1. Sn$_2$Mn$_3$V$_3$ in No. 6, under 5 GPa pressure: AM05 net magnetic moment μ 0.41 μ_B/atom
2. hexagonal Pd$_2$Ge, -1.5% (0001) biaxial strain: DFT-PBEsol volume per atom 14.7 Å3/atom
3. NaAs in No. 19, under 4 GPa pressure: DFT (LDA) volume per atom 20.5 Å3/atom
4. MoS$_2$, 2D sheet: DFT-PBEsol density of electronic states g(E) within roughly 0.2 eV on either side of the Fermi level 0.421 states/eV per atom, average in-plane Young's modulus of the sheet 106.0 N/m
5. bronze-phase TiO$_2$: DFT-PBEsol length of lattice vector a 12.15 Å, cell parameter along the b axis 3.727 Å, lattice constant c 6.528 Å, crystallographic density D$_x$ 3.751 g cm⁻³, mean nearest-neighbor separation 1.848 Å, ∠(a, c) of the conventional cell 107.0 deg; vs lab value: a = 12.197, b = 3.754, c = 6.535 Å (on the paper's own axes), density 3.73 g/cm³ (TiO2(B), monoclinic)
6. ZrHfBa$_2$O$_6$ in No. 123, -2.4% (110) biaxial strain: SCAN m$_e$* 0.49 m₀
7. TaVSe5 in Pm: PBE+D3(BJ) (remark: doubtful: the gap is so narrow that the bands may be inverted) m$_e$* 1.53 m₀
8. Ti$_2$CSi in No. 25, +1.6% (001) biaxial strain: MACE-MPA-0 (machine-learned potential) volume per atom 13.6 Å3/atom
9. ZrSiGe$_2$ in No. 156: DFT (LDA) density of electronic states g(E) within roughly 0.2 eV on either side of the Fermi level 0.559 states/eV per atom
10. In$_3$NPAs in No. 156, +4.5% (0001) biaxial strain: PET-OMAD-S (machine-learned potential) volume per atom 24.2 Å3/atom
11. Nb$_2$TaC$_3$ in No. 71, [010], [100] shear strain component = +1.5%: DFT-r2SCAN mean nearest-neighbor separation 2.230 Å, d$_{min}$(Nb–first shell) 2.238 Å, longest Nb–X distance (X = first-shell neighbor) 2.250 Å
12. defect chalcopyrite In$_2$CdSe$_4$, +2.4% (100) biaxial strain: DFT-PBE lattice constant c 12.06 Å, crystallographic density D$_x$ 5.062 g cm⁻³, mean nearest-neighbor separation 2.651 Å, d$_{min}$(In–first shell) 2.642 Å, longest In–X distance (X = first-shell neighbor) 2.649 Å, out-of-plane strain ε$_⊥$ for the (100) orientation -2.710 %; vs lab value: unstrained In2CdSe4 (β, I-4): a = 5.81, c = 11.62 Å, density 5.54 g/cm³
13. Zn$_3$HgCdS$_5$ in No. 160, -0.8% (0001) biaxial strain: DFT-PBEsol hole eff. mass (directional harmonic avg.) 0.336 m₀, elastic strain energy 1.188 meV atom⁻¹, average in-plane normal stress (+ tensile, − compressive) -0.958 GPa
14. Fe$_2$BiTiO$_6$ in No. 146, uniaxial strain ∥ [0001]: -2.4%: DFT-PBEsol net magnetic moment μ 0.00 μ_B/atom
15. TmN in No. 225: DFT-PBE density of electronic states g(E) within roughly 0.2 eV on either side of the Fermi level 3.504 states/eV per atom, average Fermi velocity 0.724 10⁵ m/s, spin polarization P close to the Fermi level -92.96 %, highest spin moment of any atom 1.715 μB
16. GaB$_2$P$_3$ in No. 36: GLLB-SC calculated minimum vertical band gap 0.805 eV
17. Bi$_2$Te$_3$ in No. 166, -0.75% (0001) biaxial strain: PET-OMat-S+D3(BJ) (machine-learned potential) volume per atom 33.7 Å3/atom; vs lab value: unstrained Bi2Te3 (R-3m): volume 33.87 Å³/atom (diffraction)
18. K<sub>4</sub>ZnP<sub>2</sub> in R-3m, -0.5% biaxial strain in the (0001) plane: HSE06@PBE calculated band gap 1.59 eV
19. HfCoLiO$_4$ in No. 74: PBE+U net magnetic moment μ 0.00 μ_B/atom
20. BiMgKH6 in P3m1: WC volume per atom 14.6 Å3/atom
21. ZnHgSe$_2$ in No. 156, uniaxial strain ∥ [0001]: +1%: SevenNet-l3i5 (machine-learned potential) volume per atom 27.3 Å3/atom
22. Pb2Si in Imm2, +1.5% uniaxial strain along [100], other dimensions held: LAK density of electronic states g(E) within roughly 0.2 eV on either side of the Fermi level 0.199 states/eV per atom, elastic strain energy 1.250 meV atom⁻¹, uniaxial normal stress (compression negative) 0.779 GPa
23. KLiSnN2 in P-4m2, +0.5% biaxial strain in the (100) plane: PET-OMat-S (machine-learned potential) lowest optical phonon frequency at Γ (imaginary shown as negative) 84.59 cm^-1
24. CdPbS$_2$ in No. 187, constrained to the PbCdSe$_2$ lattice: DFT (LDA) (remark: doubtful: a control may not isolate what it is meant to, or may not be quite as described) density of electronic states g(E) within roughly 0.2 eV on either side of the Fermi level 0.395 states/eV per atom